* C8H14O6Se2 [#2]: B3LYP+SOC calculated electronic band gap 6.29 eV
* PbMg5S6 [#156]: LDA calculated electronic band gap 1.31 eV
* AlPSSe3 [#1]: HSE06 calculated electronic band gap 2.57 eV
* Sn4Ge5Si5 [#160], -1% biaxial strain parallel to (0001): PBEsol calculated electronic band gap 0.00 eV
* Y2BiC2 [I4/mmm], on the lattice of Y2BiO2: HSE06 calculated electronic band gap 0.00 eV
* LiCaLuF6 [#143]: RS-DDH calculated electronic band gap 12.48 eV
* V3C [#63]: optB88-vdW calculated electronic band gap 0.00 eV
* Fe2CoMn3 [#10]: r2SCAN (remark: not the ground state; doubtful) calculated electronic band gap 0.00 eV
* Y2CoWO6 [#148]: PBEsol+DMFT calculated electronic band gap 0.00 eV
* ordered Cs0.5Na1.5S [#115]: r2SCAN calculated electronic band gap 2.08 eV
* Ba4O2TeSe [Amm2], on the lattice of Sr4O2TeSe: HSE06 calculated electronic band gap 2.42 eV
* BaRa2Al3Si3H3 [#146]: LAK calculated electronic band gap 1.23 eV
* TaV2WTe8 [#44]: rVV10 calculated electronic band gap 0.00 eV
* Ti3MoAl2 [#164]: r2SCAN calculated electronic band gap 0.00 eV
* Co3PtCu2 [#38]: AM05 calculated electronic band gap 0.00 eV
* orthorhombic PdSi: HSE06 calculated electronic band gap 0.00 eV [expt.: band gap = 0 eV (B31, a metal, no gap)]
* NbAs [#109], +3.38% shear deformation between [001] and [110]: r2SCAN calculated electronic band gap 0.00 eV [expt.: unstrained NbAs (I41md): band gap = 0 eV (metallic, no gap)]
* α-Fe2O3 [R-3c]: PBEsol+DMFT calculated electronic band gap 3.56 eV [expt.: band gap = 2.2 eV (hematite, direct)]
* KBaHgSb [#215]: DD-r2SCANH calculated electronic band gap 1.29 eV
* NiZrO3 [#148]: PBEsol0 calculated electronic band gap 5.28 eV
* BaSiO3 [#19], pressurized to 6 GPa: HSE06 calculated electronic band gap 6.75 eV
* Cs2CeI6 [#164]: HSE06 calculated electronic band gap 1.77 eV
* CrCu3 [#139], same cell size and shape as CrAu3: r2SCAN calculated electronic band gap 0.00 eV
* MnAl [Pm-3m], +0.8% biaxial strain in the (001) plane: r2SCAN calculated electronic band gap 0.00 eV